Calculated properties

CoPt$_{3}$ in Pmmm, No. 47 / DFT (r2SCAN) / site-projected magnetic moment of Co: 2.28 μB; vs observed: CoPt3 (Pm-3m): ordered moment 1.64 μB (for Co, polarized neutron diffraction)
Y$_{3}$Ni in Pnma, No. 62 / DFT (r2SCAN) / site-projected magnetic moment of Ni: 0.08 μB
NiPt$_{4}$Cu in P4/mmm, No. 123 / DFT (r2SCAN) / site-projected magnetic moment of Ni: 1.09 μB / site-projected magnetic moment of Cu: 0.03 μB
Rb$_{2}$Sc$_{2}$PaTe$_{6}$ in C2/m, No. 12 / r2SCAN+rVV10 / site-projected magnetic moment of Pa: 1.05 μB
Y$_{4}$SiSb$_{2}$ in I$\bar{4}$2d, No. 122 / r2SCAN+rVV10 / site-projected magnetic moment of Y: 0.19 μB / site-projected magnetic moment of Si: -0.05 μB
YVMnSi$_{2}$ in I$\bar{4}$m2, No. 119 / DFT (r2SCAN) / site-projected magnetic moment of Y: -0.09 μB / site-projected magnetic moment of V: -1.71 μB / site-projected magnetic moment of Mn: 3.08 μB
CrRh$_{3}$Ir$_{2}$ in P2$_{1}$/m, No. 11 / DFT (r2SCAN) / site-projected magnetic moment of Cr: 2.44 μB
LiAmW$_{2}$O$_{8}$ in P2/c, No. 13 / DFT (r2SCAN) / site-projected magnetic moment of Am: 5.34 μB
ZrTaCo2 in Amm2 / DFT (r2SCAN) / site-projected magnetic moment of Zr: -0.06 μB / site-projected magnetic moment of Ta: 0.10 μB
Ni$_{3}$Mn(PO$_{4}$)$_{4}$ in Pm, No. 6 / r2SCAN+U / site-projected magnetic moment of Mn: 2.75 μB
Pu$_{3}$Br$_{3}$F$_{5}$ in P$\bar{6}$2m, No. 189 / r2SCAN+rVV10 / site-projected magnetic moment of Pu: 4.69 μB
Nb$_{3}$VTe$_{8}$ in P$\bar{6}$m2, No. 187 / r2SCAN+rVV10 / site-projected magnetic moment of V: 1.39 μB